In4Cd3 in R-3m, pressure: 4.5 GPa; optB88-vdW (remark: doubtful); average DOS within approximately ±0.2 eV of the Fermi level 0.406 states/eV per atom
RhSn in Pm-3m; r²SCAN; average volume per atom 17.0 A^3/atom [experiment: RhSn (P213): volume = 16.90 Å³/atom (diffraction)]
NbMoS4 in R3m, at 3 GPa; rev-vdW-DF2; average volume per atom 17.3 A^3/atom
SnGeSe3 in P-31m; LDA; average volume per atom 24.2 A^3/atom
NdPd2Sn2 in I4/mmm, uniaxially strained by -3% along [100]; GGA-PBEsol (remark: doubtful); average DOS within approximately ±0.2 eV of the Fermi level 2.047 states/eV per atom; spin polarisation in the vicinity of the Fermi level 68.16 %
MgLi2SiTe4 in I-42m; r²SCAN; average volume per atom 30.3 A^3/atom
CuPt2AgAl4 in Pmmm; HSE06; average volume per atom 14.6 A^3/atom
Hf4CN3 in Cmmm; GGA-PBEsol; average volume per atom 11.6 A^3/atom
BaScB2O6 in R-3, uniaxially strained by +2% along [1-100]; r²SCAN; average DOS within approximately ±0.2 eV of the Fermi level 0.488 states/eV per atom; strain-induced change in total energy 2.107 meV/atom; uniaxial tensile stress (negative in compression) 2.681 GPa
CdSnP2 chalcopyrite, biaxial ε_∥ = -2%, (100) plane; r²SCAN; average volume per atom 25.0 A^3/atom
TaCoCu4 in F-43m; MACE-MPA-0 (machine-learned potential); longitudinal sound speed in the polycrystalline material 5.195 km/s; transverse elastic wave velocity in the polycrystal 2.673 km/s; Θ_D (elastic) 386.1 K
Ca3N2 in C2/m; HSE06; calculated band gap 2.40 eV [experiment: Ca3N2 (α, anti-bixbyite, Ia-3): band gap = 1.55 eV]